Computed values

Formula & Space group & System & Theory & Remark & Calculated electronic band gap [eV] & experimental value \\
\hline
GaVS₄ & Pnc2 & - & r2SCAN & - & 0.00 & - \\
PdAgCuS4 & Imma & - & r2SCAN & - & 0.00 & - \\
PbCdS₂ & R3̄m & pressurized to 1.5 GPa & r2SCAN & - & 1.15 & - \\
La₃CuSiSe₇ & P6₃ & - & HSE06 & - & 2.28 & - \\
Ti4Nb4Ta4CoCu3 & P-43m & - & PBEsol & - & 0.00 & - \\
ordered Y₂Co₂In₀.₅Ga₀.₅ & C2 & spin-polarized, FM & HISS & - & 0.00 & - \\
Ag₃Ru₄ & R3̄m & +2% equibiaxial strain in (0001) & TM & - & 0.00 & - \\
ZrMo₂Se₄Te₂ & Cm & +3% biaxial (010) strain at constant perpendicular cell length & LDA & - & 0.00 & - \\
ordered W₀.₇₅Mo₀.₂₅S₂ & Imm2 & -3% equibiaxial strain in (010) & LDA & - & 1.02 & W0.75Mo0.25S2 (alloy, P63/mmc): band gap = 2.27 eV (1 layer, 300 K, scanning tunnelling spectroscopy) \\
Cu₂Ni₃Sn₂ & C2/m & - & HSE06 & - & 0.00 & - \\
BeMg₄Te₅ & I4̄ & - & HSE06 & - & 3.33 & - \\
YHfPt2 & P4/mmm & - & r2SCAN & - & 0.00 & - \\
TaRh2Co & Ama2 & - & HSE12 & - & 0.00 & - \\
C2Cl16Si6 & P-1 & at 4.5 GPa & GW (G0W0 from r2SCAN) & - & 6.97 & - \\
InSbO₄ & Cmmm & - & HSE12s & - & 2.83 & - \\
Fe₁₂GaGe₃ & Imm2 & ISPIN = 1 & r2SCAN & - & 0.00 & - \\
SnO2 & P6222 & - & evGW0@r2SCAN & - & 4.88 & SnO2 (rutile, P42/mnm): band gap = 3.7 eV \\
CaCrF6 & R-3m & - & PBEsol & - & 0.00 & - \\
TaW₃ & Immm & -1.5% equibiaxial strain in (100) & r2SCAN & - & 0.00 & - \\
β-SnSe & - & - & AK13 & - & 0.70 & SnSe (orthorhombic distorted rocksalt): band gap = 0.9 eV \\
HfO2 & Pbcn & - & HSE06 & - & 6.40 & HfO2 (phase not stated): band gap = 5.9 eV \\
Ru₂NiCuAl₂ & P4mm & pressurized to 5 GPa & rev-vdW-DF2 & - & 0.00 & - \\
Cu2MgCl4 & C2 & - & HSE06 & - & 3.52 & - \\
C₄H₆N₆O₃ & C2/c & -1.2% equibiaxial strain in (001) & rVV10 & - & 1.88 & - \\
Ga₂InPAs₂ & P3m1 & - & N12-SX & - & 1.09 & - \\
ZrNi₂Si₃ & I4/mmm & - & optPBE-vdW & - & 0.00 & - \\
Ca₂Ru₃O₈ & C2/m & - & HSEsol & doubtful: the cell isn't fully relaxed & 0.61 & - \\
WMo₂TiSe₈ & P3m1 & uniaxial [112̄0] strain of +1.2% & r2SCAN+D3(BJ) & - & 0.00 & - \\
CaWMnP₂ & I4̄m2 & uniaxial [100] strain of +2% & MVS & - & 0.00 & - \\
ScAlTe3 & Cmc21 & - & evGW0@r2SCAN & - & 2.03 & - \\
Pd₃Au₂Ga₂ & C2/m & uniaxial [001] strain of -3% & HSE12s & - & 0.00 & - \\
Hf₄SnS₆Se₄ & P3m1 & pressurized to 0.5 GPa & LDA & - & 0.39 & - \\